Comparing methods with experiment: volume

melilite-type Eu2MnSi2O7. Calculations give 14.15 Å³/atom with r2SCAN+U, 14.11 Å³/atom with DFT (r2SCAN) and 14.75 Å³/atom with PBE+U. In the lab it is 14.25 Å³/atom (293 K, diffraction).

trigonal Cs3Sb2Cl9 (P321). Calculations give 33.85 Å³/atom with DFT (r2SCAN), 32.5 Å³/atom with DFT-PBEsol and 35.51 Å³/atom with PBE0. Experiment gives 33.68 Å³/atom (diffraction).

C8H12O2 (P-1). Calculations give 7.9 Å³/atom with r2SCAN+rVV10. Measurements give 8.52 Å³/atom (200 K, diffraction).

C5H9NO5Rh (P-1). Calculations give 9.36 Å³/atom with r2SCAN+rVV10. Experiment gives 9.78 Å³/atom (diffraction).

NaCl-type LiI. Calculations give 24.48 Å³/atom with DFT (LDA), 25.7 Å³/atom with DFT-PBEsol and 26.99 Å³/atom with PBE0. Measurements give 27.00 Å³/atom (diffraction).

C7H5Br2NO2 (P-1). Calculations give 12.61 Å³/atom with HSE06+D3, 11.82 Å³/atom with r2SCAN+rVV10 and 11.97 Å³/atom with rVV10. Measurements give 12.35 Å³/atom (293 K, diffraction).

NaFeO2 (Pna21). Calculations give 13.27 Å³/atom with DFT-PBEsol, 13.82 Å³/atom with DFT-PBE and 13.44 Å³/atom with DFT (r2SCAN). In the lab it is 13.60 Å³/atom (diffraction).

δ-ZnAu2(CN)4 (C2/c). Calculations give 18.81 Å³/atom with DFT (r2SCAN). Measurements give 18.57 Å³/atom (293 K, diffraction).

KAgCO3 (Ibca). Calculations give 14.36 Å³/atom with r2SCANh, 13.89 Å³/atom with r2SCAN+rVV10 and 14.34 Å³/atom with DFT (r2SCAN). In the lab it is 14.58 Å³/atom (293 K, diffraction).

KNaEuTaO5 (P4/nmm). Calculations give 14.74 Å³/atom with DFT (r2SCAN). Measurements give 14.78 Å³/atom (294 K, diffraction).

Y3FeB7 (Cmcm). Calculations give 11.06 Å³/atom with DFT-PBEsol, 11.32 Å³/atom with DFT-PBE and 11.35 Å³/atom with DFT (r2SCAN). In the lab it is 11.59 Å³/atom (diffraction).

delafossite AgFeO2 (R-3m). Calculations give 12.37 Å³/atom with DFT (r2SCAN), 12.23 Å³/atom with r2SCAN+rVV10 and 12.49 Å³/atom with hybrid DFT (HSE06). Measurements give 12.39 Å³/atom (diffraction).

AsPO5 (P212121). Calculations give 11.26 Å³/atom with DFT (r2SCAN), 11.14 Å³/atom with r2SCAN+rVV10 and 11.27 Å³/atom with hybrid DFT (HSE06). Experiment gives 11.14 Å³/atom (diffraction).

C18H12Cl2N2O4 (P-1). Calculations give 9.77 Å³/atom with r2SCAN+rVV10. Measurements give 10.39 Å³/atom (293 K, diffraction).

NaCo2(SO3)2(OH)·H2O (P-1). Calculations give 10.89 Å³/atom with r2SCAN+U+rVV10. Measurements give 11.29 Å³/atom (293 K, diffraction).

Na6Ge2S7 (C2/c). Calculations give 23.04 Å³/atom with DFT (r2SCAN). Experiment gives 23.06 Å³/atom (diffraction).